DFT results

ZnTe (zinc telluride) (No. 216) by PBE0 → calculated band gap 2.73 eV [measured: band gap = 2.26 eV]
HfZrCrN3 (P3m1), -0.75% uniaxial strain along [1-100] by HSE → largest spin moment on one atom 2.492 μB